Calculated properties

Compound	Symmetry	System	experimental value	Method	Remark	Result
L12 FePd3	Pm-3m	+4.5% biaxial strain in the (110) plane	unstrained FePd3 (Pm-3m): saturation moment per atom = 1.09 μB (experimental moment per formula unit)	OFR2	-	net magnetic moment 1.07 μB/atom
Ba2P	Fm-3m	-	-	PBEsol	-	lowest optical phonon at the zone centre (negative if imaginary) 75.13 cm⁻¹; electrons' mean free path at 300 K 3.502 nm
strontium difluoride (SrF2)	P-62m	-	SrF2 (Fm-3m): density = 4.24 g/cm³ (theoretical full density)	r²SCAN	-	density 4.781 g/cm³; mean distance to the nearest neighbour 2.493 Å; lattice constant a 6.384 Å; lattice constant c 3.709 Å; mean distance from the Sr site to its 9 nearest neighbours 2.566 Å
CaMn2NP	Cmcm	-	-	LDA	doubtful: it includes the strain energy of another functional's geometry	formation energy -1.01 eV/atom